Computed values

Crystal  Space group  Case  Method  Remark  Result  experiment
Mg3Cd2HgSe6  P3m1  at 2 GPa  TASK  -  hole mass (harmonic mean over directions) 0.460 m_e  -
WTi3S7Te  Pm  -  HSE06  doubtful: it includes the strain energy of another functional's geometry  formation energy -1.06 eV/atom  -
corundum-type Mg4Ta2O9  -  -  r2SCAN  -  mean electron effective mass 1.27 m_e  -
Fe4S5  Cmcm  -  HSE06  -  calculated band gap 0.00 eV  -
LaNiGa5  P4/mmm  -  SevenNet-0 (machine-learned potential)  -  formation energy -0.47 eV/atom  -
SnCd4Se2Te3  R3m  on the lattice of SnGe4Se2Te3  HSE06  -  calculated band gap 0.00 eV  -
Heusler MnCo2Si  Fm-3m  +1% biaxial strain in the (111) plane  r2SCAN  -  volume 11.0 Å³/atom  unstrained MnCo2Si (Fm-3m): volume 11.09 Å³/atom (diffraction)
BaAgPO4  P-42c  -  LDA  -  mean electron effective mass 0.52 m_e  -
Y3ScGa4  Im-3m  -  r2SCAN  -  density of states within about 0.2 eV of the Fermi level 0.399 states/eV per atom  -
Ti3Co3RuAl  C222_1  +4.5% shear strain between [100] and [010]  r2SCAN  -  density of states within about 0.4 eV of the Fermi level 0.400 states/eV per atom; spin polarisation near the Fermi level 78.01 %; largest spin moment on one atom 1.215 μB  -
ZrRh6Ga  P4/mmm  -  PET-OMat-S (machine-learned potential)  -  elastic constant C44 125.6 GPa; Poisson's ratio (Hill average) 0.324; longitudinal speed of sound in a polycrystal 5.327 km/s; transverse speed of sound in a polycrystal 2.720 km/s; elastic Debye temperature 368.9 K  -
MnFe3PtPd  Pmm2  -  TM  doubtful: the cells may be in different spin or electronic states, so their differences needn't come from the stated change  density of states within about 0.2 eV of the Fermi level 0.838 states/eV per atom; spin polarisation near the Fermi level -34.80 %; largest spin moment on one atom 3.134 μB  -